{"formula": "(010)-oriented alpha-CsSO2F surface", "case": "12.6 Å film", "xc": "DFT-PBEsol", "E_surf [J m⁻²]": 0.2}
{"formula": "NbHf4C3N2", "sg": "Imm2, no. 44", "xc": "DFT (r2SCAN)", "volume [Å³/atom]": 12}
{"formula": "In2SeS", "sg": "R3m", "case": "sheet, 2 layers", "xc": "HSE06@PBE", "calculated band gap [eV]": 1.8}
{"formula": "wurtzite InSb", "sg": "P63mc", "xc": "DFT (r2SCAN)", "cell length a [Å]": 4.624, "c-axis length [Å]": 7.611, "crystallographic density Dx [g/cc]": 5.574, "mean nearest-neighbour distance [Å]": 2.837, "shortest interatomic distance d_min [Å]": 2.837, "experiment": "InSb (F-43m): density 5.78 g/cm³ (300 K); InSb (P63mc): a = 4.571, c = 7.522 Å (nanostructure, X-ray diffraction)"}